Computed values

| formula | symmetry | case | method | atomic volume [A^3/atom] | experimental value |
|---|---|---|---|---|---|
| ordered ZrIn1.5Al1.5 | P-4m2, no. 115 | +3% uniaxial strain parallel to [001] | PBE | 20.1 | - |
| cubic HfO2 | - | - | PBEsol | 10.6 | volume = 11.15 Å³/atom (diffraction) |